Calculated properties

## B19 MoIr (Pmma)
MACE-MPA-0 (machine-learned potential) results
V/N: 14.9 Å^3/atom
measured: volume 14.64 Å³/atom (diffraction)

## La₂Y₂Sn₂O (I4/mmm)
SevenNet-l3i5 (machine-learned potential) results
V/N: 27.0 Å^3/atom

## RhBiSe (P2₁3)
PET-OMat-S+D3(BJ) (machine-learned potential) results
V/N: 20.9 Å^3/atom

## Ir₂C (Pnnm)
DFT (r2SCAN) results
V/N: 12.1 Å^3/atom

## BC8 Si, at 6 GPa
r2SCAN0 results
V/N: 17.1 Å^3/atom
measured: Si (Ia-3) at ambient pressure: volume 18.26 Å³/atom (diffraction)

## Cs4OI2 (I4/mmm)
DFT (r2SCAN) results
V/N: 47.7 Å^3/atom

## SrMgPd₂Zn₂ (P3̄m1)
PET-OMat-S (machine-learned potential) results
V/N: 20.7 Å^3/atom

## Ga₃AlP₂As₂ (P3m1)
PET-MAD-S 1.6 (machine-learned potential) results
V/N: 21.6 Å^3/atom

## Zr₂AuGa (Cmmm)
r2SCAN+rVV10 results
V/N: 18.9 Å^3/atom

## Sc₂ZrRu₃Si₃ (Amm2)
mBEEF results
V/N: 15.4 Å^3/atom

## Ca2Au (Cmce)
rev-vdW-DF2 results
V/N: 33.0 Å^3/atom

## Al₄NAs₃ (Amm2), biaxial ε_∥ = +1%, (001) plane
DFT (PBEsol) results
V/N: 19.2 Å^3/atom

## AgY₂ (P4/mmm)
PET-MAD-S 1.6 (machine-learned potential) results
V/N: 27.1 Å^3/atom

## Zn₂LaSi₂ (P4/mmm)
LAK results
V/N: 19.2 Å^3/atom

## PtPd (Pmmn)
DFT (PBEsol) results
V/N: 14.8 Å^3/atom

## Y6P3TeS2 (C2/m)
DFT (PBEsol) results
V/N: 22.5 Å^3/atom

## Pb₃CdSe₂Te₂ (R3m)
PET-MAD-S 1.6 (machine-learned potential) results
V/N: 30.5 Å^3/atom

## BaBe2PAs (I4mm)
hybrid DFT (HSE06) results
V/N: 18.7 Å^3/atom

## In₂AlAs₂Sb (P3m1)
DFT (r2SCAN) results
V/N: 28.7 Å^3/atom

## MgHg₄SeTe₄ (Imm2), at 4 GPa
r2SCAN+rVV10 results
V/N: 30.6 Å^3/atom

## Sr₂GeO₄ (I4/mmm), biaxial ε_∥ = -1%, (001) plane
rigid-ion Morse (force field) results
V/N: 13.0 Å^3/atom

## AgCd (P4/mmm)
TM results
V/N: 18.2 Å^3/atom
measured: AgCd (Pm-3m): volume 18.46 Å³/atom (diffraction)

## D03 Fe₃Al, biaxial ε_∥ = +2.4%, (111) plane
DFT (PBEsol) results
V/N: 11.8 Å^3/atom

## Na₂UO₄ (I4/mmm)
hybrid DFT (HSE06) results
V/N: 15.6 Å^3/atom
measured: Na2UO4 (Pccn): volume 14.49 Å³/atom (diffraction)